Calculated properties

With B3PW91, we obtain for CoMg4STe4 (#82) a largest spin moment on one atom of 2.472 μB. With EAM (force field), we obtain for NiFe7 (#139) a volume of 11.7 Å³ per atom. With PBEsol, we obtain for Ti4Zr2GeAs2 (#38) (pressurized to 1.5 GPa) a volume of 17.0 Å³ per atom. With vdW-DF-C09, we obtain for ZnHgSSe (#186) an electron effective mass of 0.04 electron masses. With r2SCAN, we obtain for LaAgBiF (P4/nmm) a calculated band gap of 0.18 eV. With HSE06+D3, we obtain for C6H10Cl4N4Sn (P-1) (at 2 GPa) a longest distance from H to its first shell of neighbours of 1.078 Å and a change in volume of -13.34 %. Calculations on CoRhMnSi (#216) with PBEsol yield a Poisson's ratio (Hill average) of 0.330, a longitudinal speed of sound in a polycrystal of 6.484 km/s, a transverse speed of sound in a polycrystal of 3.268 km/s and an elastic Debye temperature of 477.3 K. Calculations on VWMoPd (P4/nmm) with AM05 yield a density of states within about 0.4 eV of the Fermi level of 0.720 states/eV per atom. With WC, we obtain for AuMgSb (#216) (+2% (001) biaxial strain, out-of-plane dimension fixed) a density of states within about 0.2 eV of the Fermi level of 0.196 states/eV per atom and a mean Fermi velocity of 7.170 10⁵ m/s. With rev-vdW-DF2, we obtain for V3Se2Te4 (#156) a calculated band gap of 0.00 eV. Calculations on Nb3ScYC4 (#8) with HSE06 yield a volume of 13.4 Å³ per atom. Calculations on C8H6N2O2S4 (#2) with r2SCAN+D3(BJ) yield a lattice constant a of 4.744 Å, a lattice constant b of 5.455 Å, a lattice constant c of 10.59 Å, a density of 1.796 g/cm³ and a mean distance to the nearest neighbour of 1.294 Å. Experiment gives it a = 4.733, b = 5.627, c = 10.879 Å (single crystal, 298 K, single-crystal X-ray diffraction, on the paper's own axes). Calculations on NbMnGa (P63/mmc) with PBEsol yield a Young's modulus (Hill average) of 181.2 GPa, an elastic constant C11 of 282.4 GPa, an elastic constant C12 of 123.8 GPa, an elastic constant C13 of 82.59 GPa, an elastic constant C33 of 245.0 GPa and an elastic constant C44 of 52.54 GPa. With EAM (force field), we obtain for Ni7PdPtCo3 (#69) a bulk modulus of 186 GPa. Calculations on SnGe4C7 (#156) with PET-MAD-S 1.6 (machine-learned potential) (remark: without LO-TO splitting) yield a highest zone-center phonon of 1070 cm⁻¹. With PBEsol, we obtain for Pt3Ni3GeSi2 (I-4m2) (at 8 GPa) a density of states within about 0.2 eV of the Fermi level of 0.313 states/eV per atom. With optB88-vdW, we obtain for Ti3MoCN (Amm2) a density of states within about 0.2 eV of the Fermi level of 0.533 states/eV per atom. With HSE06, we obtain for In2Ga5As7 (R3m) a calculated band gap of 0.68 eV. With MACE-MPA-0 (machine-learned potential), we obtain for InSc2Te (#166) a bulk modulus of 57 GPa. Calculations on Sc2Sr2O5 (#123) with PBEsol yield a formation energy of -3.22 eV per atom. Calculations on Co2MoTi3Si3 (#38) (+1% biaxial strain parallel to (001)) with HSEsol+SOC yield a density of states within about 0.2 eV of the Fermi level of 0.379 states/eV per atom. Calculations on LiGeNO (#59) with PBE0-1/3 yield a calculated band gap of 4.81 eV. With PBEsol, we obtain for Sn2CdPb2S5 (#166) (remark: doubtful: the gap is so narrow that the bands may be crossed or inverted) a calculated band gap of 0.09 eV. With LDA (VWN), we obtain for YLiBr4 (#10) (uniaxial [010] strain of -1%) a calculated band gap of 2.89 eV. With PET-OMat-S (machine-learned potential), we obtain for Co6CrY (#123) a formation energy of 0.10 eV per atom. With PBEsol, we obtain for CoMn (#221) (uniaxial [001] strain of +1.5%) an orbital moment of the most magnetic element of 0.013 μB, an energy relative to the unstrained cell of 1.663 meV/atom and a uniaxial stress, positive in tension of 3.228 GPa. With PET-MAD-S 1.6 (machine-learned potential), we obtain for Zn4SeTe3 (#65) a formation energy of -0.31 eV per atom. With PBEsol, we obtain for orthorhombic NaBF4 (uniaxial [001] strain of +1.2%) (remark: without LO-TO splitting) a highest zone-center phonon of 1088 cm⁻¹. Calculations on Fe3Nb (#221) with r2SCAN+SOC yield a density of states within about 0.2 eV of the Fermi level of 0.838 states/eV per atom, a largest spin moment on one atom of 1.938 μB and a largest orbital moment on one atom, in size of 0.068 μB. Calculations on GeO (#51) with r2SCAN+D3(BJ) yield a volume of 17.2 Å³ per atom. Calculations on Sr4Co5Pd3Sn2Ge6 (Fmm2) with MACE-MPA-0 (machine-learned potential) yield a formation energy of -0.43 eV per atom. Calculations on TlBa2P2 (#36) with PBEsol yield a volume of 31.4 Å³ per atom.